DFT results

| Formula | Symmetry | System | Method | Result | expt. |
|---|---|---|---|---|---|
| Na2CdGe2Se6 | #9 | - | DFT-r2SCAN | heat of formation -0.73 eV per atom | - |
| orthorhombic SiS2 | Ibam | - | HSE06+D3 | calculated energy band gap 3.75 eV | - |
| CsCu2I3 | #63 | - | AM05 | heat of formation -0.59 eV per atom | - |
| zeta-Fe2N-type divanadium carbide | - | - | rev-vdW-DF2 | sound velocity, longitudinal 8.41 km/s; transverse speed of sound 4.56 km/s; Debye temperature 684 K | V2C (phase not stated): Debye temperature = 490 K (calorimetric, low-temperature specific heat) |
| dicalcium cuprate (Ca2CuO3) | #71 | - | DFT-r2SCAN | lattice parameter a 3.248 Å; b lattice parameter 3.774 Å; c-axis lattice parameter 12.142 Å | a = 3.259, b = 3.779, c = 12.239 Å (diffraction, on the paper's own axes) |
| RbCu2VS4 | #40 | - | r²SCAN0 | volume per atom 23.1 Å³/atom | volume = 22.71 Å³/atom (293 K, diffraction) |
| strontium bismuth niobate (SrBi2Nb2O9) | #36 | geometry: r2SCAN | evGW0 | calculated energy band gap 4.18 eV | band gap = 3.43 eV (powder, UV-visible absorption edge) |
| K2O2 | Cmce | - | DFT-r2SCAN | volume per atom 18.8 Å³/atom | volume = 19.10 Å³/atom (diffraction) |